Compound; Symmetry; Theory; Result; observed
ZrSiO4; Pmn21; PBEsol; volume 10.9 Å³/atom; ZrSiO4 (I41/amd): volume 10.90 Å³/atom (diffraction)
Ge4 Hf1 Pd6; P-6m2; r²SCAN; average DOS within approximately ±0.4 eV of the Fermi level 0.333 states/eV per atom; -